Crystal & Symmetry & Case & Method & Remark & Result & measured \\
\hline
Ga3AlSb4 & Cm & - & MACE-MPA-0 (machine-learned potential) & without LO-TO splitting & highest-frequency Γ mode without LO–TO splitting 268 cm^-1 & - \\
Fe₂YS₃ & P3̄m1 & - & TM & not the ground state & near-Fermi-level density of states (DOS, window half-width ≈ 0.2 eV) 0.562 states/eV per atom; spin polarization near the Fermi level -82.73 %; highest spin magnetic moment among all atomic sites 3.132 μ_B & - \\
InSiP & R3m & - & PET-OMAD-S (machine-learned potential) & without LO-TO splitting & highest-frequency Γ mode without LO–TO splitting 454 cm^-1 & - \\
rhombohedral perovskite AlLaO₃ & - & +2.4% uniaxial strain parallel to [11̄00] & r2SCAN & - & mean ε_trans -0.531 % & - \\
NiRhHg₄ & I4/mmm & - & LDA & - & cell volume per atom 19.6 Å³ per atom & - \\
MgCs₂IBr₃ & Immm & - & PBEsol & - & hole effective mass (harmonic mean over directions) 1.009 m_e; isotropic shear modulus μ (Hill approximation) 6.58 GPa; Young's modulus (Voigt–Reuss–Hill average) 17.35 GPa; max. Γ phonon freq. (computed cell) 220.8 cm^-1; ΔH_mix relative to Cs₂MgBr₄ (I4/mmm) and Cs₂MgI₄ (I4/mmm) 27.11 meV per atom; Poisson's ratio (Hill) 0.319 & - \\
LaAg2Ga2 & I4/mmm & - & PET-MAD-S 1.6 (machine-learned potential) & - & cell volume per atom 20.7 Å³ per atom & - \\
Sc₂Y₂CAs₂ & I4/mmm & - & PBEsol & - & near-Fermi-level density of states (DOS, window half-width ≈ 0.2 eV) 0.838 states/eV per atom; isotropic shear modulus μ (Hill approximation) 58.85 GPa; Young's modulus (Voigt–Reuss–Hill average) 147.0 GPa; C11 208.4 GPa; C12 37.09 GPa; C13 46.29 GPa & - \\
Zr₃S₂Se₄ & P3̄m1 & (0001)-plane biaxial strain: -2% & LDA & - & cell volume per atom 22.3 Å³ per atom & - \\
Ni₂VSi₂ & I4/mmm & - & r2SCAN+SOC & - & near-Fermi-level density of states (DOS, window half-width ≈ 0.2 eV) 0.322 states/eV per atom; highest spin magnetic moment among all atomic sites 1.062 μ_B; maximum absolute local orbital moment 0.007 μ_B & - \\
ScAu2Zn & P4/mmm & - & r2SCAN & - & cell volume per atom 17.5 Å³ per atom & - \\
Cu₇P & Fm3̄m & - & GFN1-xTB (tight binding) & - & longitudinal sound velocity vl (polycrystalline) 3.982 km/s; vt (polycrystal) 1.581 km/s; Debye temperature from elastic wave velocities 223.0 K & - \\
TiS & P6₃/mmc & (101̄0)-plane biaxial strain: -1.6% & HISS & - & cell volume per atom 14.1 Å³ per atom & unstrained TiS (P63/mmc): volume 15.18 Å³/atom (diffraction) \\
InPS₂Se₂ & P1 & - & N12 & - & mean electronic dielectric constant ε∞ 6.039; direction-averaged n(0) 2.458 & - \\
InNiPdSc & F4̄3m & - & optPBE-vdW & - & C44 58.57 GPa; Poisson's ratio (Hill) 0.347; longitudinal sound velocity vl (polycrystalline) 4.596 km/s; vt (polycrystal) 2.224 km/s; Debye temperature from elastic wave velocities 290.0 K & - \\
Ta₂YLaO₈ & P2 & (001)-plane biaxial strain: -2.4% & HSE06 & - & calculated band gap 5.61 eV & - \\
InAl2N3 & Imm2 & - & r2SCAN & without LO-TO splitting & highest-frequency Γ mode without LO–TO splitting 730 cm^-1 & - \\
ZnAg₂SiO₄ & Pc & +1% uniaxial strain parallel to [001] & HSE06 & - & maximum first-shell bond length around oxygen 1.642 angstrom; mean ε_trans -0.397 % & - \\
Fe₂YSiP & I4mm & - & PBEsol & - & C33 254.7 GPa; C44 122.0 GPa; Poisson's ratio (Hill) 0.224; longitudinal sound velocity vl (polycrystalline) 7.169 km/s; vt (polycrystal) 4.278 km/s; Debye temperature from elastic wave velocities 586.6 K & - \\
L12 AlPt₃ & - & -3.6% biaxial (001) strain at constant perpendicular cell length & HSE06 & - & near-Fermi-level density of states (DOS, window half-width ≈ 0.2 eV) 0.500 states/eV per atom; average electron speed at the Fermi level 4.768 10⁵ m/s; strain-induced change in total energy 74.12 meV per atom; ⟨σ∥⟩ (tension positive) -25.20 GPa & - \\
Ba3NiO4 & R-3c & +1.2% uniaxial strain along [11-20] & r2SCAN & - & highest spin magnetic moment among all atomic sites 1.374 μ_B; strain-induced change in total energy 0.841 meV per atom; σ (uniaxial, tension positive) 1.196 GPa & - \\
Pt₂IrNb₃ & P4/mmm & - & HSE06 & - & calculated band gap 0.00 eV & - \\
TaAs₂ & P6₄22 & - & HSE06 & - & cell volume per atom 16.5 Å³ per atom & - \\
Sn₃Pb₃S₄Se₂ & P3m1 & -1% uniaxial strain parallel to [0001] & N12 & - & lowest zone-center optical phonon frequency (negative if imaginary) -29.55 cm^-1 & - \\
Sc3AgAl2 & P4/mmm & on the lattice of Sc3CuAl2 & r2SCAN & - & near-Fermi-level density of states (DOS, window half-width ≈ 0.2 eV) 0.583 states/eV per atom & - \\
Al₄GaN₂P₃ & I4̄m2 & (001)-plane biaxial strain: +0.8% & SG4 & without LO-TO splitting & highest-frequency Γ mode without LO–TO splitting 566 cm^-1 & - \\
W2GeSi3 & Amm2 & - & r2SCAN & - & lattice parameter along the a axis 4.583 angstrom; unit-cell edge length b 4.583 angstrom; lattice parameter c 7.896 angstrom; mass per unit volume 10.51 g/cm³; mean nearest-neighbour distance 2.603 angstrom & - \\
CaAu2AgZn2 & P-3m1 & -3% biaxial strain in the (0001) plane, other dimensions held & r2SCAN & - & mean nearest-neighbour distance 2.656 angstrom; shortest Ag–neighbor distance in the first coordination shell 2.797 angstrom; maximum first-shell bond length around silver 3.324 angstrom & - \\
ordered Zr₀.₅Ti₁.₅N & Amm2 & - & vdW-DF & - & near-Fermi-level density of states (DOS, window half-width ≈ 0.4 eV) 0.586 states/eV per atom; ΔH_mix relative to Zr₂N (Pnnm) and Ti₂N (Pnnm) 32.88 meV per atom & - \\
Al₃AsSb₂ & I4̄m2 & -3% uniaxial strain parallel to [001] & r2SCAN & without LO-TO splitting & highest-frequency Γ mode without LO–TO splitting 357 cm^-1 & - \\
AuPdTi₆ & Pm3̄ & - & optPBE-vdW & - & formation energy from the elements -0.35 eV atom⁻¹ & - \\
PrMn2Si2 & I4/mmm & - & PBEsol & - & lattice parameter along the a axis 3.897 angstrom; lattice parameter c 10.20 angstrom; mass per unit volume 6.580 g/cm³; mean nearest-neighbour distance 2.480 angstrom; avg. distance from Si to its 5 NNs 2.374 angstrom & a = 4.019, c = 10.551 Å (diffraction), density 5.94 g/cm³ (ThCr2Si2 type, powder, 293 K, from lattice constants, neutron diffraction) \\